First-principles data

[DFT-PBEsol] SnCuCo2 in #123: lattice constant a = 3.784 Å, lattice constant c = 3.532 Å, density = 9.852 g/cm³, mean distance to the nearest neighbour = 2.588 Å, mean distance from Co to its 12 nearest neighbours = 2.618 Å
[DFT (r2SCAN)] V in #223: lattice constant a = 4.763 Å, density = 6.263 g/cm³, mean distance to the nearest neighbour = 2.452 Å [lab value: V (Im-3m): density = 6.1 g/cm³ (293 K)]
[DFT (r2SCAN)] AlCdCuS3 in #8: lattice constant a = 12.81 Å, lattice constant b = 3.835 Å, lattice constant c = 5.529 Å, density = 4.046 g/cm³, mean distance to the nearest neighbour = 2.301 Å, β of the conventional cell = 115.4 °
[DFT (r2SCAN)] Ir2SrP2 in #154: lattice constant a = 6.730 Å, lattice constant c = 7.109 Å, density = 9.541 g/cm³, mean distance to the nearest neighbour = 2.445 Å
[DFT (r2SCAN)] wurtzite AlN: lattice constant a = 3.107 Å, lattice constant c = 4.979 Å, density = 3.271 g/cm³, mean distance to the nearest neighbour = 1.888 Å, mean distance from Al to its 4 nearest neighbours = 1.891 Å [lab value: a = 3.111, c = 4.978 Å (wurtzite, 298 K), density = 3.255 g/cm³]
[DFT (r2SCAN)] ZnCdMgO3 in #164, -3% uniaxial strain along [0001]: lattice constant a = 3.123 Å, lattice constant c = 14.94 Å, density = 6.580 g/cm³, mean distance to the nearest neighbour = 2.159 Å, shortest distance from Mg to its first shell of neighbours = 2.122 Å, longest distance from Mg to its first shell of neighbours = 2.131 Å
[DFT (r2SCAN)] CaSr3S4 in P4/mmm: lattice constant a = 4.222 Å, lattice constant c = 11.91 Å, density = 3.373 g/cm³, mean distance to the nearest neighbour = 2.933 Å, shortest distance from Sr to its first shell of neighbours = 2.933 Å, longest distance from Sr to its first shell of neighbours = 3.058 Å
[DFT (r2SCAN)] SiO2 in #1: lattice constant a = 4.918 Å, lattice constant b = 7.086 Å, lattice constant c = 7.095 Å, density = 1.949 g/cm³, mean distance to the nearest neighbour = 1.613 Å [lab value: density = 2.281 g/cm³ (α-tridymite, triclinic (pseudo-orthorhombic))]
[DFT (r2SCAN)] cubic SnRuMn2 in #216: lattice constant a = 6.310 Å, density = 8.714 g/cm³, mean distance to the nearest neighbour = 2.732 Å, shortest distance from Sn to its first shell of neighbours = 2.732 Å, longest distance from Sn to its first shell of neighbours = 2.732 Å
[DFT (r2SCAN)] Ge7Si5C2 in R3m: lattice constant a = 3.738 Å, lattice constant c = 64.75 Å, density = 4.279 g/cm³, mean distance to the nearest neighbour = 2.230 Å
[DFT (r2SCAN)] Hg2Mg2Se3Te in #160, +1% biaxial strain in the (11-20) plane: lattice constant a = 4.411 Å, lattice constant c = 42.97 Å, density = 5.659 g/cm³, mean distance to the nearest neighbour = 2.638 Å, shortest distance from Se to its first shell of neighbours = 2.586 Å, longest distance from Se to its first shell of neighbours = 2.702 Å
[r2SCAN+rVV10] orthorhombic PbO, +0.5% biaxial strain in the (100) plane: lattice constant a = 5.915 Å, lattice constant b = 5.536 Å, lattice constant c = 4.730 Å, density = 9.571 g/cm³, mean distance to the nearest neighbour = 2.225 Å, shortest distance from O to its first shell of neighbours = 2.225 Å [lab value: PbO (orthorhombic beta, Pbcm): a = 5.893, b = 5.49, c = 4.753 Å (powder, 295 K, Pbcm setting, neutron diffraction, on the paper's own axes); unstrained PbO (yellow, orthorhombic (massicot), Pbcm): density = 9.64 g/cm³ (303 K, X-ray)]
[DFT-PBEsol] NbTiSiGe in #25: lattice constant a = 3.587 Å, lattice constant b = 3.786 Å, lattice constant c = 4.556 Å, density = 6.480 g/cm³, mean distance to the nearest neighbour = 2.610 Å
[DFT (r2SCAN)] CoTaGe in #216: lattice constant a = 5.664 Å, density = 11.43 g/cm³, mean distance to the nearest neighbour = 2.452 Å, mean distance from Ta to its 4 nearest neighbours = 2.452 Å
[DFT-PBEsol] Eu4SSe2Te in Cmmm: lattice constant a = 8.526 Å, lattice constant b = 12.03 Å, lattice constant c = 4.243 Å, density = 7.063 g/cm³, mean distance to the nearest neighbour = 2.952 Å
[DFT (r2SCAN)] Co4Si in #87, -1% uniaxial strain along [001]: lattice constant a = 5.506 Å, lattice constant c = 3.560 Å, density = 8.119 g/cm³, mean distance to the nearest neighbour = 2.444 Å, shortest distance from Co to its first shell of neighbours = 2.444 Å, longest distance from Co to its first shell of neighbours = 2.502 Å